Computed values

crystal & space group & system & functional & result & experiment \\
\hline
MnP & P63/mmc & - & r²SCAN & largest atom-resolved magnetic moment 3.02 μ_B; μ0M 0.00 T; unsigned degree of spin polarisation at EF 0.00 %; energy gain of the FM state over the most stable alternative spin configuration -36.6 meV per magnetic atom & MnP (Pnma): ordered moment 1.3 μB (for Mn), saturation moment per atom 0.6 μB \\
MgCN2 & Cmcm & - & r²SCAN & ion-clamped dielectric constant (r²SCAN) 3.02 & - \\
orthorhombic AgNiPS4 & Pna21 & - & r2SCAN+rVV10 & computed band gap 0.40 eV & - \\
rhombohedral Ti2Se3 & R-3 & - & r²SCAN & magnetic moment 0.00 μ_B/atom & - \\
orthorhombic YFeSi2 & Cmcm & - & r²SCAN & average volume per atom 16.8 Å^3/atom & - \\
monoclinic Sn2RuSe6 & C2/m & - & r2SCAN+rVV10 & ρ_calc 6.38 g cm⁻³; formation energy with respect to competing phases 183 meV per atom; E_coh per atom 3.61 eV atom⁻¹; N(EF) 0.19 per eV per atom & - \\
orthorhombic GaTi4SbO12 & Fdd2 & - & r2SCANh & average volume per atom 10.4 Å^3/atom & - \\
trigonal Mn(SH)Br & P3m1 & - & r2SCAN+rVV10 & magnetic moment 0.00 μ_B/atom & - \\
rhombohedral Ba2MgIrO6 & R-3m & - & HSE & computed band gap 1.94 eV & - \\
Fe4CoB3 & I4/mcm & - & GGA-PBEsol & E_form -0.35 eV atom⁻¹ & - \\
tetragonal Zr2TiBi & I4/mcm & - & r²SCAN & bulk elastic modulus 93 GPa & - \\
orthorhombic ZrFe4Si2 & Pnnm & (201) slab & r²SCAN & γ_surf 2.27 J m-2 & - \\
rhombohedral CoFe3In3O10 & R3m & - & r2SCAN+U & magnetic moment 0.00 μ_B/atom & - \\
monoclinic SrBi2Se4 & P21/m & spin polarisation off & r²SCAN & E_form -0.98 eV atom⁻¹ & - \\
monoclinic MnGeSi2N5 & C2/m & - & r²SCAN & E_form -0.70 eV atom⁻¹ & - \\
orthorhombic Ba3MgTe4 & Pnma & - & r²SCAN & average volume per atom 41.3 Å^3/atom & - \\